Formula & Symmetry & System & Functional & Remark & Result & measured \\
\hline
NbAs & I4$_1$md, #109 & in the unit cell of NbP & SevenNet-l3i5 (machine-learned potential) & - & bulk modulus 284 GPa & NbAs (tetragonal, I41md): bulk modulus = 179.6 GPa (powder, 300 K, high-pressure XRD) \\
Si$_2$GeN$_4$ & P1, #1 & +1% uniaxial strain parallel to [010] & r²SCAN & without LO-TO splitting & highest zone-center phonon 1022 cm-1 & - \\
Hf$_2$S$_3$O & P2$_1$, #4 & +2.4% (001) biaxial strain, out-of-plane dimension fixed & GGA-PBE & - & hole mass (harmonic mean over directions) 0.585 m_e; mean in-plane stress, positive in tension 4.672 GPa & - \\
ordered Cd$_{0.75}$Zn$_{0.25}$S$_{0.25}$Se$_{0.75}$ & Pm, #6 & +2.4% equibiaxial strain in (001) & GGA-PBE & - & energy relative to the unstrained cell 6.772 meV/atom; mean in-plane stress, positive in tension 1.778 GPa & - \\
ordered W$_{0.5}$Mo$_{0.5}$Se$_3$ & Amm2, #38 & - & rVV10 & - & lowest optical phonon at the zone centre (negative if imaginary) 38.06 cm⁻¹ & - \\
CdSnSe$_2$ & P-6m2, #187 & - & rVV10 & - & volume 34.6 Å³/atom & - \\
rock-salt InN & Fm-3m & +0.75% uniaxial strain along [001] & r²SCAN & without LO-TO splitting & highest zone-center phonon 293 cm-1 & InN (F-43m): highest zone-centre phonon = 457 cm⁻¹ (film, Raman scattering) \\
ZnGaPS & R3m, #160 & -0.5% equibiaxial strain in (0001) & LDA & - & volume 19.2 Å³/atom & - \\
Au5Al & R32 & - & GGA-PBE & - & density of states within about 0.2 eV of the Fermi level 0.330 states/eV per atom & - \\
ordered CdSe$_{0.25}$Te$_{0.75}$ & Pmm2, #25 & - & RPBE & - & calculated band gap 0.66 eV & - \\
ZrCrN2 & P4/mmm & - & GGA-PBEsol & - & formation energy -1.14 eV/atom & - \\
ordered Ge$_{0.25}$Si$_{0.75}$O$_2$ & C2, #5 & +3% equibiaxial strain in (001) & HSE06@PBE & - & calculated smallest direct gap 6.304 eV & - \\
FeNiSbBr & P3m1 & - & LDA & doubtful: it includes the strain energy of another functional's geometry & formation energy 0.11 eV/atom & - \\
LiBaLaTeO$_6$ & F-43m, #216 & - & HSE06@PBE & - & calculated band gap 5.68 eV & - \\
In$_2$O & Pn-3m, #224 & - & GGA-PBEsol & - & volume 21.2 Å³/atom & - \\
wurtzite ZnS & P6$_3$mc, #186 & - & r²SCAN & - & calculated band gap 2.81 eV & band gap = 3.91 eV (2H, 2 K, gap at Gamma) \\
KMgSb & P4/nmm & - & GGA-PBEsol & - & elastic constant C33 38.21 GPa; elastic constant C44 11.49 GPa; Poisson's ratio (Hill average) 0.243; longitudinal speed of sound in a polycrystal 3.713 km/s; transverse speed of sound in a polycrystal 2.165 km/s; elastic Debye temperature 227.5 K & - \\
Ti$_4$NiP & P4/mcc, #124 & -0.75% equibiaxial strain in (100) & GGA-PBEsol & doubtful & mean in-plane stress, positive in tension -1.559 GPa & - \\
α-Ti & - & +0.5% equibiaxial strain in (0001) & GGA-PBE & - & strain normal to the (0001) plane -0.431 % & - \\
ordered InP$_{0.5}$As$_{0.5}$ & P-4m2, #115 & +2.4% equibiaxial strain in (001) & PET-MAD-S 1.6+D3(BJ) (machine-learned potential) & - & energy relative to the unstrained cell 6.792 meV/atom; mean in-plane stress, positive in tension 1.706 GPa & - \\
RbNa2MnF5 & P4/mbm & - & PBE+U & - & lattice constant a 6.848 Å; lattice constant c 6.217 Å & - \\
rock salt InTe & - & -3.6% (001) biaxial strain, out-of-plane dimension fixed & GGA-PBEsol & - & mean distance to the nearest neighbour 2.970 Å; shortest distance from In to its first shell of neighbours 2.970 Å; longest distance from In to its first shell of neighbours 3.081 Å & - \\
CaCu$_2$O$_4$ & I4$_1$/a, #88 & -4.5% (001) biaxial strain, out-of-plane dimension fixed & r²SCAN & - & energy relative to the unstrained cell 41.85 meV/atom; mean in-plane stress, positive in tension -14.43 GPa & - \\
Sn$_3$PtS$_8$ & P-3m1, #164 & - & rVV10 & - & hole mass (harmonic mean over directions) 2.078 m_e; shear modulus (Hill average) 23.28 GPa; Young's modulus (Hill average) 58.63 GPa; elastic constant C11 132.9 GPa; elastic constant C12 38.20 GPa & - \\
Se & P3$_1$21, #152 & - & GGA-PBEsol & - & calculated band gap 0.40 eV & band gap = 1.8 eV (hexagonal selenium, quoted experimental value) \\
MgCu$_3$O$_4$ & I4mm, #107 & - & rev-vdW-DF2 & - & formation energy -1.03 eV/atom & - \\
Ba$_2$AlTaO$_6$ & Fm-3m, #225 & - & HSEsol & - & calculated smallest direct gap 5.115 eV & - \\
ordered Ta$_3$Ge$_{0.5}$Si$_{0.5}$ & Pm-3, #200 & +1% (110) biaxial strain, out-of-plane dimension fixed & GGA-PBEsol & - & density of states within about 0.2 eV of the Fermi level 1.051 states/eV per atom; energy relative to the unstrained cell 4.208 meV/atom; mean in-plane stress, positive in tension 4.426 GPa & - \\
Ge$_2$N$_2$O & Cmc2$_1$, #36 & - & r²SCAN & - & volume 13.8 Å³/atom & volume = 13.68 Å³/atom (diffraction) \\
Pt$_2$CuIn & P4/mmm, #123 & +2% strain along the [100] axis, no transverse cell relaxation & PW91 & - & density of states within about 0.2 eV of the Fermi level 0.274 states/eV per atom & - \\
GeWO$_5$ & Amm2, #38 & - & GGA-PBEsol & - & volume 12.4 Å³/atom & - \\
K$_2$CoNiO$_4$ & P-3m1, #164 & - & SevenNet-0 (machine-learned potential) & - & elastic constant C11 59.17 GPa; elastic constant C12 160.1 GPa; elastic constant C13 49.21 GPa; elastic constant C33 194.5 GPa; elastic constant C44 23.06 GPa & - \\